crystal & symmetry & system & functional & remark & result & expt. \\
\hline
RbO & P-62m & - & HSE06@PBE & - & calculated bandgap 3.85 eV & - \\
alpha-ZrSi & Pnma & - & PET-OMAD-S (machine-learned potential) & - & heat of formation -1.03 eV/atom & formation enthalpy -37 kcal/mol (FeB type, 298 K) \\
La$_2$O$_3$ & #191 & +2% biaxial strain in the (0001) plane, other dimensions held & DFT-LDA & - & calculated min. direct gap 1.900 eV & La2O3 (C-form, Ia-3): optical gap 5.6 eV (film, onset of strong absorption, UV absorption edge) \\
3R-MoSSe & #160 & -2% uniaxial strain along [11-20] & HSE06@PBE & - & calculated bandgap 1.11 eV & MoSSe (P3m1): optical gap 1.78 eV (film, 1 layer, 0 K, photoluminescence of the neutral exciton) \\
Cd4Mn2S3Se3 & P3m1 & on the lattice of Cd4Zn2S3Se3 & PBEsol0 & - & maximum spin magnetic moment on a single atom 4.497 μ_B & - \\
InGaSbCl & #156 & - & vdW-DF-C09 & - & atomic volume 27.6 Å3/atom & - \\
Cs2Te3 & Cmc21 & - & DFT (r2SCAN) & - & crystallographic density D$_x$ 4.577 g cm⁻³; average nearest-neighbour interatomic distance 3.222 Å; lattice parameter along the a axis 8.711 Å; b-axis lattice constant 12.35 Å; c-axis lattice parameter 8.753 Å; mean first-shell distance at the Te site 2.797 Å & - \\
PbZn3Se2Te2 & Pm & - & MACE-MPA-0 (machine-learned potential) & - & lowest zone-center optical phonon frequency (negative if imaginary) 15.32 cm⁻¹ & - \\
HfSi5N8 & I-4 & - & GFN1-xTB (tight binding) & - & atomic volume 11.0 Å3/atom & - \\
Pt$_3$Zn$_3$Ga$_2$ & #25 & - & DFT (r2SCAN) & - & density of states within about 0.2 eV of the Fermi energy 0.395 states/eV per atom & - \\
Ca$_2$ZrGeO$_6$ & #38 & - & DFT-LDA & - & CBM effective mass 0.42 m0 & - \\
La$_2$AuSn$_3$Si$_3$ & #38 & at 1 GPa & DFT (PBEsol) & - & atomic volume 23.2 Å3/atom & - \\
ordered Ga$_{0.75}$Al$_{0.25}$N & #156 & -1.5% uniaxial strain along [0001] & PET-OMAD-S+D3(BJ) (machine-learned potential) & - & E$_{strain}$ 2.645 meV per atom; uniaxial stress (tension positive) -5.150 GPa & - \\
BaMn2As2 & I4/mmm & - & DFT (PBEsol) & - & lattice parameter along the a axis 4.010 Å; c-axis lattice parameter 13.02 Å; crystallographic density D$_x$ 6.297 g cm⁻³; average nearest-neighbour interatomic distance 2.636 Å; minimum first-shell coordination distance d$_{min}$ of Mn 2.449 Å; maximum distance from Mn to its first-shell neighbors 2.449 Å & a = 4.168, c = 13.468 Å (tetragonal ThCr2Si2-type, 300 K, neutron powder diffraction) \\
CuGaO$_2$ & #156 & at 4 GPa & DFT (r2SCAN) & - & magnetic moment 0.05 μ_B/atom & - \\
Zr4CdAlC2 & P-6m2 & - & DFT (PBE) & - & heat of formation -0.65 eV/atom & - \\
ordered Sn$_{0.125}$Ge$_{0.125}$Si$_{0.75}$ & #111 & at 6 GPa & DFT (PBEsol) & - & atomic volume 20.6 Å3/atom & - \\
vacancy-ordered double perovskite K2TiCl6 & Fm-3m & - & DFT (PBEsol) & without LO-TO splitting & highest optical phonon frequency at Γ 333 cm⁻¹ & - \\
BaSrHfTiO6 & Cm & -1% uniaxial strain along [001] & DFT (r2SCAN) & - & CBM effective mass 0.70 m0 & - \\
Sn$_2$OS & #115 & - & DFT-LDA & - & atomic volume 20.7 Å3/atom & - \\
La2Ag2Hf3O10 & I4/mmm & - & PBE+U & - & calculated bandgap 1.63 eV & - \\
ZrSn2PtSe8 & - & sheet, +2.25% biaxial strain in its plane & PBE0@PBE & - & calculated bandgap 1.62 eV & - \\
ordered Ta$_{0.5}$Nb$_{0.5}$N & #10 & at 3 GPa & DFT-LDA & - & atomic volume 10.3 Å3/atom & - \\
LiCrO$_2$ & #12 & - & HSEsol & - & magnetic moment 0.00 μ_B/atom & - \\